Calculated properties

Formula  Space group  Case  Method  Result  measured
Ga5AlN6  P31m  (10-10) surface, 9.5 Å film  MACE-MPA-0 (machine-learned potential)  γ_surf 1.58 J m-2  -
YRu2Si2  I4/mmm  -  r2SCAN  a 4.167 Å; cell parameter along the c axis 9.534 Å; crystallographic density Dx 6.965 g/cm^3; mean distance to the closest neighbouring atom 2.525 Å; min. internuclear distance 2.364 Å  a = 4.158, c = 9.546 Å (ThCr2Si2-type body-centered tetragonal, quoted experimental structure)